TlMgCl$_3$ in Pm$\bar{3}$m, no. 221 / DFT-r2SCAN / magnetic moment per atom: 0.00 μ_B/atom
YNi$_2$Al$_5$ in Immm, no. 71 / DFT-r2SCAN / mean atomic volume: 16.1 Å³ per atom
Re$_7$Os$_2$B$_3$ in P$\bar{6}$m2, no. 187 / DFT-r2SCAN / mean atomic volume: 12.5 Å³ per atom
Na$_2$PtH$_6$ in P$\bar{3}$1m, no. 162 / DFT-HSE06 / calculated band gap E$_g$: 3.70 eV
Na$_4$Li$_{11}$Nb$_5$O$_{20}$ in Pmn2$_1$, no. 31 / DFT-HSE06 / E$_f$: -2.43 eV/atom
CoOsAs$_4$ in C2/m, no. 12 / DFT-r2SCAN / mean atomic volume: 16.2 Å³ per atom
Ti2RuOs3Ge2 in P4/nmm / DFT-r2SCAN / bulk elastic modulus: 270 GPa
RbCuMoS$_4$ in I$\bar{4}$, no. 82 / DFT-r2SCAN / magnetic moment per atom: 0.00 μ_B/atom
CuHgSi$_3$As$_5$ in P1, no. 1 / DFT-r2SCAN / calculated band gap E$_g$: 0.64 eV
Mn$_2$OSe in I$\bar{4}$2d, no. 122 / r2SCAN+rVV10 / E$_f$: -1.41 eV/atom
Tl$_2$SnTe$_2$ in P1, no. 1 / r2SCAN+rVV10 / E$_f$: -0.30 eV/atom
LiMnNiGe in F$\bar{4}$3m, no. 216 / DFT-PBE / density: 6.42 g cm⁻³ / energy relative to the most stable decomposition products: 32 meV per atom / crystal binding energy relative to isolated atoms: 3.74 eV/atom / density of states at the Fermi level: 0.18 per eV per atom
Li2AgGe in R-3m / DFT-r2SCAN / E$_f$: -0.32 eV/atom
CaTiS$_2$ in R$\bar{3}$m, no. 166 / DFT-PBEsol / mean atomic volume: 17.7 Å³ per atom
PuCo$_2$Si$_2$ in I4/mmm, no. 139 / DFT-r2SCAN / density: 9.47 g cm⁻³ / energy relative to the most stable decomposition products: -102 meV per atom / crystal binding energy relative to isolated atoms: 5.04 eV/atom / density of states at the Fermi level: 0.28 per eV per atom
LiOH in P4mm / r2SCAN+rVV10 / density: 1.76 g cm⁻³ / energy relative to the most stable decomposition products: 94 meV per atom / crystal binding energy relative to isolated atoms: 3.84 eV/atom [expt.: LiOH (P4/nmm): cohesive energy = 1111.1 kJ/mol (298 K); LiOH (tetragonal, P4/nmm): density = 1.45 g/cm³]
Li$_8$Au$_2$S$_5$ in I4/m, no. 87 / DFT-HSE06 / calculated min. direct gap: 2.97 eV
FePdSn$_2$O$_6$ in Cmmm, no. 65 / r2SCAN+U / mean atomic volume: 12.1 Å³ per atom
K$_2$PdBr$_4$ in I4/mmm, no. 139 / r2SCAN+rVV10 / mean atomic volume: 30.6 Å³ per atom [expt.: K2PdBr4 (P4/mmm): volume = 33.79 Å³/atom (diffraction)]
C36 Laves phase MgNi$_2$ / DFT-r2SCAN (remark: the magnetic order is undecided) / maximum local moment m$_{max}$: 0.37 μ_B / magnetisation μ$_{0M}$: 0.17 T / magnitude of the spin polarisation P at the Fermi energy: 42 % / min(E$_{non}$-FM) − E$_{FM}$: 0.0 meV per magnetic atom
PbPtO2 in Imma / DFT-HSE06 / calculated band gap E$_g$: 1.05 eV
GdPd$_2$Cd in Fm$\bar{3}$m, no. 225 / DFT-r2SCAN / maximum local moment m$_{max}$: 7.06 μ_B / magnetisation μ$_{0M}$: 0.00 T / magnitude of the spin polarisation P at the Fermi energy: 0.0 % / min(E$_{non}$-FM) − E$_{FM}$: -6 meV per magnetic atom
Na$_2$SrV$_3$O$_9$ in P2$_1$/c, no. 14 / r2SCAN+U / E$_f$: -2.60 eV/atom
AuMo$_2$S$_4$Br in Pmm2, no. 25 / r2SCAN+rVV10 / magnetic moment per atom: 0.00 μ_B/atom